Simulation summary

According to PET-OMat-S (machine-learned potential), tetragonal TaMo2B2 (No. 127) has an average volume per atom of 11.9 Å^3/atom. According to MACE-MPA-0 (machine-learned potential), orthorhombic MgSn3Se3Te (No. 25) has an average volume per atom of 27.6 Å^3/atom. According to rVV10, monoclinic C6Br6 (No. 14) has an average volume per atom of 20.6 Å^3/atom. According to PBEsol, rhombohedral Hg3SnZnTe5 (No. 160) has an average volume per atom of 26.9 Å^3/atom. At the HSE06 level, orthorhombic TiTaIrNi5 (No. 25) (-0.5% isotropic strain within the (010) plane) shows an average volume per atom of 12.1 Å^3/atom. At the SG4 level, tetragonal Ti3MnPd4 (No. 123) (-0.8% isotropic strain within the (001) plane) shows an average volume per atom of 14.4 Å^3/atom. At the SevenNet-l3i5 (machine-learned potential) level, tetragonal ScFe2CoC (No. 123) shows an average volume per atom of 11.4 Å^3/atom. At the rVV10 level, triclinic C18H12Br4 (No. 2) (2 GPa) shows an average volume per atom of 11.2 Å^3/atom. According to r2SCAN-L, tetragonal Cs2MgSnSe4 (No. 121) has an average volume per atom of 33.2 Å^3/atom. According to PET-MAD-S 1.6 (machine-learned potential), rhombohedral Si5GeSn4 (No. 160) has an average volume per atom of 26.1 Å^3/atom. At the r2SCAN level, monoclinic WMo2CrC4 (No. 8) shows an average volume per atom of 9.9 Å^3/atom. In the lab, C20H10N4O2 (P-1) at ambient pressure shows a volume of 10.30 Å³/atom (296 K, diffraction). At the r2SCAN+rVV10 level, triclinic C20H10N4O2 (No. 2) (3 GPa) shows an average volume per atom of 8.7 Å^3/atom. At the r2SCAN level, monoclinic Ag3LaGa2O6 (No. 12) shows an average volume per atom of 14.0 Å^3/atom. According to PBEsol, Ir3Pb4 (R-3m) has an average volume per atom of 22.2 Å^3/atom. According to PBEsol, trigonal V5Mo (No. 164) has an average volume per atom of 13.3 Å^3/atom. According to TPSS, Hf2TiRu (P4/mmm) (-0.75% biaxial strain in the (001) plane) has an average volume per atom of 18.0 Å^3/atom. According to MACE-MPA-0 (machine-learned potential), monoclinic Ge2Bi2S5 (No. 8) has an average volume per atom of 26.0 Å^3/atom. At the r2SCAN level, ScAl3B2N6 (P3m1) (at 10 GPa) shows an average volume per atom of 9.2 Å^3/atom. At the TM level, orthorhombic CaYCo2Ga (No. 44) shows an average volume per atom of 18.0 Å^3/atom. In the lab, CH6N3O4Re (P-1) at ambient pressure shows a volume of 10.30 Å³/atom (100 K, diffraction). At the PET-OMat-S+D3(BJ) (machine-learned potential) level, CH6N3O4Re (P-1) (at 6 GPa) shows an average volume per atom of 8.5 Å^3/atom. At the SOGGA level, monoclinic Pb4Zn2Se3Te3 (No. 12) (1.5 GPa) shows an average volume per atom of 26.2 Å^3/atom. According to r2SCAN+rVV10, trigonal Mo4TiSe8Te2 (No. 156) has an average volume per atom of 21.8 Å^3/atom. At the PBEsol level, monoclinic gallium antimonate (GaSbO4) (No. 12) shows an average volume per atom of 12.6 Å^3/atom. At the MACE-MPA-0 (machine-learned potential) level, tetragonal URh5Al2 (No. 139) shows an average volume per atom of 15.0 Å^3/atom.